First-principles data

PBE gives LaFeLu2O6 (Amm2) a mass per unit volume of 7.890 g cm⁻³, an average distance from each atom to its closest neighbor of 2.140 Å, a lattice parameter along the a axis of 3.671 Å, a cell parameter along the b axis of 8.913 Å, a cell parameter along the c axis of 8.243 Å and a ⟨d⟩ from the Fe site to its 7 NNs of 2.440 Å.
LDA gives CdMnZnS3 (Imm2) (remark: not the ground state) a V/N of 21.1 Å³ per atom.
SCAN predicts that MgCd2Te3 (Imm2) has a V/N of 34.3 Å³ per atom.
PBE gives Hg2NBr (bromide of Millon's base) (R3m) (at 2 gigapascals) a lattice parameter along the a axis of 3.898 Å, a cell parameter along the c axis of 21.91 Å, a mass per unit volume of 8.555 g cm⁻³ and an average distance from each atom to its closest neighbor of 2.346 Å.
r2SCAN gives vacancy-ordered double perovskite dicesium tin hexaiodide ((001) in-plane biaxial strain of -2%) a theoretical minimum vertical band gap of 0.296 eV.
AM05 gives ordered ZnTe0.5S0.25Se0.25 (C2) (ordered variant in C2) a heat of formation of -0.52 eV per atom.
PBEsol gives PbSrHfTiO6 (F-43m) a heat of formation of -2.87 eV per atom.
PBE gives titanium(IV) oxide-II (Pbcn) (at 6 gigapascals) a V/N of 10.2 Å³ per atom. Measurements on TiO2 (P42/mnm) at ambient pressure find a volume of 10.41 Å³/atom (diffraction).
r2SCAN+rVV10 gives ZnSn3O4 (P4mm) a heat of formation of -1.35 eV per atom.
MACE-MPA-0+D3(BJ) (machine-learned potential) predicts that Y2HgZrO6 (P21/c) has a G_VRH of 41.71 GPa and a VRH Young's modulus of 104.9 GPa.
SevenNet-0 (machine-learned potential) predicts that Sr2SnZrO6 (Pmm2) has a B0 of 137 GPa.
PBEsol gives ordered Hf0.25Zr0.75N (C2/m) (uniaxial strain ∥ [100]: +1.2%) a D(E) averaged from about 0.4 eV below to about 0.4 eV above EF of 0.318 states/eV per atom, a total energy per atom referenced to zero strain of 1.760 meV atom⁻¹ and a longitudinal stress in uniaxial tension (+) or compression (−) of 3.959 GPa.
PBE gives wurtzite aluminium antimonide (P63mc) ((0001) in-plane biaxial strain of -1.5%) a direction-averaged hole mass mh (harmonic mean) of 0.204 m_0, a total energy per atom referenced to zero strain of 5.009 meV atom⁻¹ and an average in-plane stress (tensile positive) of -1.813 GPa. In the lab, unstrained AlSb (F-43m) shows a hole mass of 0.4 m_e.
LDA gives MgGeO3 (magnesium metagermanate) (P4mm) a V/N of 10.9 Å³ per atom. In experiments on MgGeO3 (C2/c), the volume is 10.88 Å³/atom (293 K, diffraction).
PBE predicts that Ga3AsSb2 (I-4m2) has a wavenumber of the lowest-lying optical phonon at the Brillouin zone centre (negative if imaginary) of 55.07 cm^-1.
PBE gives ordered Sc0.5Ga0.5N (P3m1) a theoretical Eg of 2.01 eV.